Task: estimate the PET-OMat-S (machine-learned potential) result for Ir₆Ta₅Ti (No. 10) (at a pressure of 12 GPa).
Answer: cell volume per atom 15 Å3/atom

Task: estimate the DFT-LDA result for Cd₃SeTe₂ (No. 156).
Answer: cell volume per atom 31 Å3/atom

In experiments on unstrained Bi2Se3 (Pnma), the volume is 28.11 Å³/atom (diffraction).
Q: What does CHGNet 0.3.0+D3(BJ) (machine-learned potential) give for bismuth triselenide (Bi₂Se₃) (No. 62) (-2% equibiaxial strain in (100))?
A: The cell volume per atom is 26 Å3/atom.

Task: estimate the PET-OMAD-S (machine-learned potential) result for Al₂BLa (No. 180) (uniaxial strain ε = +2% along [112̄0]).
Answer: cell volume per atom 18 Å3/atom

Q: What does PET-OMAD-S (machine-learned potential) give for β-germanium(IV) nitride?
A: The cell volume per atom is 12 Å3/atom.

Q: What does DFT (PBEsol) give for HfPb₃Se₉Ti₂ (No. 65)?
A: The cell volume per atom is 26 Å3/atom.

As measured, LiPd (Pm-3m) has a volume of 13.19 Å³/atom (diffraction).
Task: estimate the SevenNet-l3i5 (machine-learned potential) result for CsCl-type LiPd (No. 221).
Answer: cell volume per atom 14 Å3/atom

Task: estimate the DFT (PBE) result for Al₃Ga₂InN₆ (No. 156).
Answer: cell volume per atom 12 Å3/atom